First-principles data

orthorhombic BaCuZn₂ [#63], (100) in-plane biaxial strain of +3%, no out-of-plane cell relaxation
functional: DFT (PBEsol)
E(ε) − E(0): 10.71 meV atom⁻¹
mean biaxial stress (tension positive): 2.563 GPa

gray As, 1 GPa
functional: HSE06+D3(BJ)
average volume per atom: 19.8 Å3/atom
experiment: As (R-3m) at ambient pressure: volume 21.53 Å³/atom (diffraction)

rhombohedral LaSiO [#166]
functional: mBJ
harmonic average of the effective mass of holes over crystal directions: 1.762 m_0
median optical transition energy E_med: 3.973 eV

Ba2FePbO6 [Fm-3m], at 9 GPa
functional: PBEsol+U
remark: not the ground state
net magnetic moment μ: 0.40 Bohr magnetons per atom

Au7Pb [Fm-3m]
functional: DFT (LDA)
computed energy gap: 0.00 eV

monoclinic CaSF₆ [#12]
functional: HSE06+BSE
Eb (lowest direct exciton): 1.704 eV
lowest bright exciton energy: 3.692 eV
threshold energy for strong absorption (10 per micrometer): 3.547 eV
reflectance (589 nm): 7.248 %
refractive index n (λ = 589 nm): 1.737

triclinic NaSbTe₂ [#1], ordered, space group P1, 58% unlike pairs
functional: DFT (r2SCAN)
harmonic average of the effective mass of holes over crystal directions: 0.825 m_0
ΔE vs. C2/c order: 10.73 meV atom⁻¹

orthorhombic FeNi₇B₄ [#35]
functional: PET-OMat-S (machine-learned potential)
polycrystalline shear modulus in the Voigt-Reuss-Hill approximation: 95.19 GPa
Hill-averaged Young's modulus: 253.3 GPa
VRH Poisson's ratio: 0.330
polycrystalline longitudinal elastic wave velocity vl: 6.831 km/s
speed of sound (shear waves, polycrystal): 3.439 km/s
Debye temperature from elastic constants: 556.8 K

zincblende MgTe, uniaxial strain ε = -4.5% along [111]
functional: TASK
computed energy gap: 3.99 eV
experiment: unstrained MgTe (F-43m): band gap 3.5 eV (quoted in the Experimental column of Table 1)

monoclinic C₂H₆Zn [#14], 8 GPa
functional: HSE06+D3
lattice constant a: 3.438 Å
b: 6.260 Å
c-axis lattice parameter: 6.543 Å
theoretical density: 2.549 g/cm3
mean NN distance: 1.179 Å
min. Zn–1NN distance: 1.922 Å
experiment: C2H6Zn (P21/c): a = 7.457 Å (single crystal, 150 K, single-crystal X-ray diffraction, on the paper's own axes)

rhombohedral Ta₂W₄Mo [#166]
functional: PET-OMat-S (machine-learned potential)
incompressibility: 261 GPa

orthorhombic HfZrNi₂Ge₂ [#31]
functional: SevenNet-0 (machine-learned potential)
enthalpy of formation: -0.78 eV per atom

SnGe6S2Se5 [C2/m]
functional: vdW-DF2
computed energy gap: 0.00 eV

cubic MgIrNiIn [#216]
functional: PET-OMat-S (machine-learned potential)
average volume per atom: 15.6 Å3/atom

monoclinic N₂Se₃O [#9]
functional: rev-vdW-DF2
remark: doubtful
electron band mass: 2.58 m_0

In2Ni3As [R-3m]
functional: DFT (r2SCAN)
near-Fermi-level density of states (DOS, window half-width ≈ 0.2 eV): 0.436 states/eV per atom

MgSn2Bi2 [R-3m]
functional: PET-MAD-S 1.6 (machine-learned potential)
polycrystalline shear modulus in the Voigt-Reuss-Hill approximation: 20.31 GPa
Hill-averaged Young's modulus: 52.02 GPa
C11: 70.67 GPa
C12: 24.14 GPa
C13: 28.93 GPa
C33: 52.88 GPa

monoclinic C₆H₂F₄ [#14], 6 GPa
functional: HSE06+D3(BJ)
computed minimum direct energy gap: 5.251 eV

orthorhombic Pt₂NiCu₉ [#65], (001) in-plane biaxial strain of +4.5%, no out-of-plane cell relaxation
functional: DFT (r2SCAN)
near-Fermi-level density of states (DOS, window half-width ≈ 0.4 eV): 0.599 states/eV per atom
E(ε) − E(0): 51.72 meV atom⁻¹
mean biaxial stress (tension positive): 13.57 GPa

tetragonal HfTiO₄ [#113], biaxial ε∥ = +1%, (001) plane
functional: PET-OMat-S (machine-learned potential)
average volume per atom: 11.9 Å3/atom

USiS [P4/nmm], +0.8% biaxial strain in the (001) plane
functional: DFT (LDA)
net magnetic moment μ: 0.51 Bohr magnetons per atom

trigonal Tl₂LiMnH₆ [#164]
functional: PBEsol+SOC
near-Fermi-level density of states (DOS, window half-width ≈ 0.2 eV): 0.307 states/eV per atom
largest local spin magnetic moment μ_spin: 2.062 μB
max. abs. orbital moment on a single atom: 0.011 μB

monoclinic PdPt₂PTe [#11]
functional: DFT (r2SCAN)
near-Fermi-level density of states (DOS, window half-width ≈ 0.2 eV): 0.409 states/eV per atom

orthorhombic CH₄N₂Se [#26]
functional: HSE06+D3
average volume per atom: 12.0 Å3/atom

HfMoSi2C4 [P3m1], on the lattice of TiMoSi2C4
functional: DFT (r2SCAN)
mean NN distance: 1.910 Å
⟨dNN⟩ (Hf site, 4-fold coordination): 2.080 Å

tetragonal Nb₄CrFeB₄ [#83]
functional: SCAN+rVV10
remark: doubtful: it includes the strain energy of another functional's geometry
enthalpy of formation: -0.65 eV per atom

cubic Xe [#229], 2 GPa
functional: TASK
electron band mass: 0.52 m_0

monoclinic Cd₃Ge₅Se₂Te₆ [#8]
functional: hybrid DFT (HSE06)
remark: doubtful: so small a gap may close between the k-points
computed energy gap: 0.08 eV

trigonal PtTl₂F₆ [#164]
functional: DSH
computed minimum direct energy gap: 5.254 eV

cubic GeTe [#225], 2 GPa
functional: DFT (LDA)
average volume per atom: 24.7 Å3/atom
experiment: GeTe (Fm-3m) at ambient pressure: volume 26.81 Å³/atom (diffraction)

tetragonal RhPt₅Ru₄ [#123], keeping the RhPt₅Cu₄ lattice
functional: SOGGA
remark: doubtful
near-Fermi-level density of states (DOS, window half-width ≈ 0.2 eV): 1.299 states/eV per atom

cubic KYbBr₃ [#221]
functional: DFT (r2SCAN)
incompressibility: 25 GPa